Within r²SCAN0, CdZn5O6 (C222) is found to have a calculated largest eigenvalue gap in the neighborhood of the Fermi level of 3.049 eV and a calculated energy of the lowest unoccupied state relative to the highest occupied state of 3.049 eV. Rh_Zn (site 2 of 2) in 4H-ZnS (1/16 substitution) was studied in revPBE0, where its calculated largest eigenvalue gap in the neighborhood of the Fermi level equals 2.515 eV, its calculated energy of the lowest unoccupied state relative to the highest occupied state equals 2.515 eV, its net spin magnetisation per cell equals 3 Bohr magnetons and its largest single-site spin moment (m_max) equals 1.914 Bohr magnetons. Experiment gives undoped ZnS (4H, P63mc) a band gap of 3.85 eV. Sn_Zr in reidite (ZrSiO4) (I41/a) (1/8 substitution) was studied in DFT (PBEsol), where its calculated largest eigenvalue gap in the neighborhood of the Fermi level equals 3.278 eV and its calculated energy of the lowest unoccupied state relative to the highest occupied state equals 3.278 eV. Experimentally, undoped ZrSiO4 (amorphous) has a band gap of 6.0 eV. Na_Sn⁰ in Na10SrSn12 (I-43m) (calculated in a cell of 46 atoms) was studied in DFT (r2SCAN), where its calculated largest eigenvalue gap in the neighborhood of the Fermi level equals 0.274 eV and its calculated energy of the lowest unoccupied state relative to the highest occupied state equals 0.274 eV. Si_Ti⁰ (site 3 of 3) in HfTi3Si2C6 (P3m1) (calculated in a cell of 48 atoms) was studied in hybrid DFT (HSE06), where its calculated largest eigenvalue gap in the neighborhood of the Fermi level equals 1.620 eV and its calculated energy of the lowest unoccupied state relative to the highest occupied state equals 1.620 eV. W_Mo in MoN2 (P-6m2) (1/12 substitution) was studied in PBE0, where its calculated largest eigenvalue gap in the neighborhood of the Fermi level equals 1.782 eV and its calculated energy of the lowest unoccupied state relative to the highest occupied state equals 1.782 eV. Te_Se⁰ (site 1 of 2) in ordered ZnSe0.75Te0.25 (Amm2) (calculated in a cell of 32 atoms) was studied in vdW-DF, where its calculated largest eigenvalue gap in the neighborhood of the Fermi level equals 1.068 eV and its calculated energy of the lowest unoccupied state relative to the highest occupied state equals 1.068 eV. As_P⁰ in InAl3P2As2 (P-4m2) (calculated in a cell of 32 atoms) was studied in DFT (r2SCAN), where its calculated largest eigenvalue gap in the neighborhood of the Fermi level equals 1.619 eV and its calculated energy of the lowest unoccupied state relative to the highest occupied state equals 1.619 eV. Within B1WC, Sr substituting for Ca in CaSnO3 (R-3) (1 in 6) is found to have a calculated largest eigenvalue gap in the neighborhood of the Fermi level of 4.497 eV and a calculated energy of the lowest unoccupied state relative to the highest occupied state of 4.497 eV. In the lab, undoped CaSnO3 (R-3) shows a band gap of 4.4 eV (powder, optical absorption). CuPtF6 (P-1) was studied in vdW-DF, where its calculated largest eigenvalue gap in the neighborhood of the Fermi level equals 1.471 eV and its calculated energy of the lowest unoccupied state relative to the highest occupied state equals 0.114 eV. AgZn2InS4 (I-42m) was studied in DD-r²SCANH, where its calculated largest eigenvalue gap in the neighborhood of the Fermi level equals 2.587 eV and its calculated energy of the lowest unoccupied state relative to the highest occupied state equals 2.587 eV. In experiments on Ag0.5In0.5ZnS2 (alloy), the optical gap is 1.95 eV (solid solution of ZnS and AgInS2). V_In⁰ in Sc3In2AlN6 (P2/m) (calculated in a cell of 24 atoms) was studied in DD-r²SCANH (remark: doubtful: the moment doesn't fit the electron count, so bands are partly filled on this k-mesh), where its calculated largest eigenvalue gap in the neighborhood of the Fermi level equals 0.962 eV, its calculated energy of the lowest unoccupied state relative to the highest occupied state equals 0.000 eV, its net spin magnetisation per cell equals 2.75 Bohr magnetons and its largest single-site spin moment (m_max) equals 0.525 Bohr magnetons. Within r²SCAN+D3(BJ)-ATM, Bi_Mo in wolframite-type MgMoO4 (P2/c) (1/4 substitution) is found to have a calculated largest eigenvalue gap in the neighborhood of the Fermi level of 2.406 eV and a calculated energy of the lowest unoccupied state relative to the highest occupied state of 0.000 eV. In the lab, MgMoO4 (C2/m) shows an optical gap of 4.97 eV (the energy at which the edge's Urbach tails converge, from 100 to 500 K, by optical absorption, on a single crystal). Within hybrid DFT (HSE06), Pb8S5SeTe2 (P2/m) is found to have a calculated largest eigenvalue gap in the neighborhood of the Fermi level of 0.637 eV and a calculated energy of the lowest unoccupied state relative to the highest occupied state of 0.637 eV. Within DFT (r2SCAN), V_Al⁰ (site 2 of 7) in Al7P6As (R3m) (calculated in a cell of 56 atoms) (remark: doubtful: the moment doesn't fit the electron count, so bands are partly filled on this k-mesh) is found to have a calculated largest eigenvalue gap in the neighborhood of the Fermi level of 0.679 eV and a calculated energy of the lowest unoccupied state relative to the highest occupied state of 0.000 eV. Sn_Pb⁰ (site 1 of 2) in Pb3CdSn2S6 (P-1) (calculated in a cell of 36 atoms) was studied in WC, where its calculated largest eigenvalue gap in the neighborhood of the Fermi level equals 0.295 eV and its calculated energy of the lowest unoccupied state relative to the highest occupied state equals 0.295 eV.